DFT results

With HSE06 hybrid DFT, we obtain for MnFeF5 in P2_1/c, #14 a volume of 13.3 Å^3/atom.
Calculations on CdOI2 in Pc, #7 with r²SCAN+rVV10 yield a heat of formation of -0.67 eV per atom.
With r2SCAN meta-GGA, we obtain for MnOs2O6 in C2/m, #12 a mass density of 9.85 g/cc, a cohesive energy per atom of 5.42 eV per atom and a DOS at EF of 0.22 per eV per atom.
With HSE06 hybrid DFT, we obtain for BaRuO4 in P2_1/c, #14 a calculated VBM–CBM gap of 2.50 eV.
Calculations on MgHg2CoTe4 in I-42m with r2SCAN meta-GGA yield a maximum local magnetic moment of 2.33 Bohr magnetons, a saturation magnetization of 0.00 T and a lowest energy among non-FM spin configurations, referenced to FM of -24 meV per magnetic atom.
With r2SCAN meta-GGA, we obtain for V2RuSi6 in C2, #5 a calculated VBM–CBM gap of 0.07 eV.
With r2SCAN meta-GGA, we obtain for ZnS in P6_422, #181 a heat of formation of -0.80 eV per atom. As measured, ZnS (phase not stated) has a formation enthalpy of -205.6 kJ/mol (298 K).
Calculations on Ca4Ru3SbO14 in R-3m, #166 with r2SCAN meta-GGA yield a mass density of 5.00 g/cc, a signed distance to the hull of all other phases (positive above) of 25 meV per atom and a cohesive energy per atom of 5.21 eV per atom.
Calculations on MoSi3 in I4/mmm, #139 with r2SCAN meta-GGA yield a volume of 14.4 Å^3/atom.
With r2SCAN meta-GGA, we obtain for Co2B in I4/mcm, #140 a volume of 8.6 Å^3/atom. Measurements on it find a volume of 8.85 Å³/atom (diffraction).
Calculations on the scheelite-type ScVO4(0 0 1) surface with r2SCAN meta-GGA yield a γ_surf of 0.70 J m⁻².
With r²SCAN+U, we obtain for Ni2ZrO5 in R-3m, #166 a volume of 11.9 Å^3/atom.
With r2SCAN meta-GGA, we obtain for LaMoN3 in Ama2, #40 a heat of formation of -1.01 eV per atom.
Calculations on CuCoB2O5 in P-1, #2 with r²SCAN+U yield a maximum local magnetic moment of 2.61 Bohr magnetons, a saturation magnetization of 0.00 T and a lowest energy among non-FM spin configurations, referenced to FM of -9 meV per magnetic atom.
With r²SCAN+rVV10, we obtain for Ru2OBr2Cl4 in Cm a volume of 22.1 Å^3/atom.
Calculations on SrMg3In in I4/mmm, #139 with r2SCAN meta-GGA yield a magnetic moment of 0.00 Bohr magnetons per atom.
Calculations on Ag2TaXeF11 in C2/c, #15 with a study of an altermagnet's splitting in HSE06 (with r²SCAN+rVV10's k-mesh correction) (remark: from a coarse k-mesh) yield an average altermagnetic spin splitting (HSE06) of 0.179 eV.
With r2SCAN meta-GGA, we obtain for Mo4CH2 in Pbam, #55 a modulus of elasticity in shear of 172 GPa and a modulus of elasticity of 429 GPa.
Calculations on TiSi2O5 in P-1, #2 with r²SCAN+U (remark: the magnetic order is undecided) yield a magnetic moment of 0.12 Bohr magnetons per atom.
Calculations on SrCdAlF7 in Cmce, #64 with r2SCAN meta-GGA yield a magnetic moment of 0.00 Bohr magnetons per atom.
Calculations on Cu2CoSbO5 in P2_1/c, #14 with r²SCAN+U+rVV10 (remark: the magnetic order is undecided) yield a magnetic moment of 0.22 Bohr magnetons per atom.
With r2SCAN meta-GGA, we obtain for SrHf2CoP4 in Cmmm, #65 a mass density of 7.14 g/cc, a signed distance to the hull of all other phases (positive above) of 262 meV per atom, a cohesive energy per atom of 5.03 eV per atom and a DOS at EF of 0.40 per eV per atom.
Calculations on PtSb2S4 in P2_1/m, #11 with r²SCAN+rVV10 yield a heat of formation of -0.33 eV per atom.
Calculations on W9Se13S17 in P1, #1 with an optimally tuned hybrid (PBE-based) yield an optimally tuned short-range exact-exchange fraction of 31.7 % and a spread of the Wannier function used for tuning of 2.10 Å².